LiC6 (P6/mmm): calculated and measured properties

Plasma energy: calculated: r²SCAN 5.89 eV; r2SCAN, from the Fermi surface 5.89 eV | expt.: 5.5 eV (in the basal plane, optical reflectance)
Highest zone-center phonon (calculated without LO-TO splitting): calculated: PBE 1404 cm⁻¹; GFN1-xTB (tight binding) 1396 cm⁻¹; WC 1444 cm⁻¹; PBEsol 1429 cm⁻¹; PET-OMAD-S (machine-learned potential) 1399 cm⁻¹ | expt.: 1595 cm⁻¹ (Raman)
Debye temperature: calculated: r²SCAN 1214 K | expt.: 590 K (calorimetric, stage 1, low-temperature specific heat); 710 K (calorimetric, stage 1, low-temperature specific heat)